When Li3PS4 (lithium thiophosphate) in I-42m, No. 121 (using the Li3PSe4 cell parameters) is calculated with LDA (remark: without LO-TO splitting), the ω_max(Γ) is 505 cm-1.

We ran LDA+U on CuSeO3 (copper selenite) in P-1, No. 2 (at 8 GPa) (remark: not the ground state) and found that its atomic volume is 10.3 A^3/atom. In the lab, CuSeO3 (P21/c) at ambient pressure shows a volume of 13.36 Å³/atom (diffraction).

We ran PET-OMat-S (machine-learned potential) on Ag2Zn2Ca in I4/mmm, No. 139 and found that its atomic volume is 20.9 A^3/atom.

When H6S2IBr in R3m, No. 160 is calculated with PET-OMAD-S+D3(BJ) (machine-learned potential), the atomic volume is 15.5 A^3/atom.

When Ta2ZrC2 in Immm, No. 71 is calculated with r2SCAN, the DOS near EF (about ±0.2 eV) is 0.300 states/eV per atom.

We ran HSE06 on Al4CO4 in I-4 (remark: without LO-TO splitting) and found that its ω_max(Γ) is 845 cm-1.

When La3Y3Hg3Mg2Al in Imm2 is calculated with MACE-MPA-0 (machine-learned potential), the ΔEf is -0.34 eV/atom.

We ran OFR2 on CuRh2Zr3 in P4/mmm, No. 123 and found that its DOS near EF (about ±0.4 eV) is 0.841 states/eV per atom.

When Cu3Ru in P-6m2, No. 187 is calculated with HSE06, the ΔEf is 0.20 eV/atom.

When GaAlSrS2Se2 in Ama2, No. 40 is calculated with r2SCAN, the mh* (harmonic average over directions) is 0.775 m₀, the ω_max(Γ) of the simulation cell is 451.9 cm-1 and the E_mix (ref. SrGa2S2Se2 and SrAl2S2Se2, both Cccm) is 1.500 meV per atom.

We ran PBEsol on PbSWO6 in P3, No. 143 and found that its computed band gap Eg is 2.81 eV.

When SnHfO4 in Pmmm, No. 47 is calculated with LDA (remark: doubtful: it includes the strain energy of another functional's geometry), the ΔEf is -2.95 eV/atom.

When Sn8CoFe3 in P422, No. 89 is calculated with vdW-DF-C09 (remark: not the ground state; doubtful: it includes the strain energy of another functional's geometry), the E_mix (ref. FeSn2 and CoSn2, both I4/mcm) is 19.62 meV per atom.

We ran HSE06 on cubic TiS2 in Fd-3m (-0.75% biaxial strain in the (110) plane) and found that its atomic volume is 19.3 A^3/atom. Experiment gives unstrained TiS2 (C2/m) a volume of 39.12 Å³/atom (diffraction).

When ordered CuHgScTe0.5S2.5 in P1, No. 1 is calculated with r2SCAN (remark: without LO-TO splitting), the ω_max(Γ) is 355 cm-1.

When OsAsSb in Pmn21, No. 31 is calculated with r2SCAN, the lowest Γ-point phonon frequency excluding acoustic modes (imaginary reported as negative) is 104.9 cm-1, the orientation-averaged phonon thermal conductivity at 300 K is 23.22 W/(m K) and the Tr(κL)/3 at 300 K with zero isotopic mass variance is 23.71 W/(m K).

When PdAl2 in Fm-3m (+2.4% biaxial strain in the (001) plane) is calculated with optPBE-vdW (remark: without LO-TO splitting), the ω_max(Γ) is 286 cm-1.

When CaAuSb in P63mc (+2.4% uniaxial strain along [1-100], other dimensions held) is calculated with PBEsol, the lowest Γ-point phonon frequency excluding acoustic modes (imaginary reported as negative) is 49.71 cm-1.

We ran DSH on tetragonal barium tungstate and found that its computed smallest direct gap is 8.290 eV.

When TiNbS in P4/nmm is calculated with vdW-DF-cx, the DOS near EF (about ±0.4 eV) is 0.657 states/eV per atom.

When GaCdCuS3 in Cm, No. 8 ((001) plane strained biaxially by +1.5%) is calculated with PBEsol, the computed smallest direct gap is 0.204 eV.

When In4NiRh2 in I4/mmm, No. 139 is calculated with r2SCAN, the room-temperature resistivity is 17.8 μΩ-cm.

When SrAl2O4 (strontium aluminate) in Pnma, No. 62 is calculated with r2SCAN (remark: without LO-TO splitting), the ω_max(Γ) is 775 cm-1.

When K2WO4 (dipotassium tungstate) in Fd-3m, No. 227 is calculated with PET-MAD-S 1.6 (machine-learned potential), the atomic volume is 17.5 A^3/atom. Experiment gives K2WO4 (C2/m) a volume of 18.36 Å³/atom (diffraction).

When Au4La in I4/mmm, No. 139 is calculated with PBEsol, the c33 is 153.4 GPa, the c44 is 14.29 GPa, the polycrystalline Poisson's ratio ν (Hill average) is 0.421, the vL (polycrystal) is 3.101 km s⁻¹, the polycrystalline shear wave velocity is 1.148 km s⁻¹ and the elastic Debye temperature θD is 140.8 K.

When ScZrY2P2 in Immm, No. 71 ((001) plane strained biaxially by -1.6%) is calculated with PET-OMAD-S (machine-learned potential), the atomic volume is 19.6 A^3/atom.

When GeS2 (germanium disulfide) in P63mc, No. 186 is calculated with LDA, the atomic volume is 18.6 A^3/atom. In experiments on GeS2 (I-42d), the volume is 22.88 Å³/atom (diffraction).

We ran PBEsol on Ag2CdSiS2Se2 in Fmm2 and found that its atomic volume is 23.2 A^3/atom.

We ran PET-OMAD-S (machine-learned potential) on TiRu2RhAl2 in Cmmm and found that its compression modulus is 202 GPa.

We ran r2SCAN on Hg2Mg4Se2TeS3 in C2, No. 5 and found that its compression modulus is 51 GPa.

When ZnAg3La4 in P4/mmm, No. 123 (at 4 GPa) is calculated with PBEsol, the DOS near EF (about ±0.2 eV) is 0.989 states/eV per atom.

We ran BEEF-vdW on ScSe2 in C2/m, No. 12 and found that its atomic volume is 22.2 A^3/atom.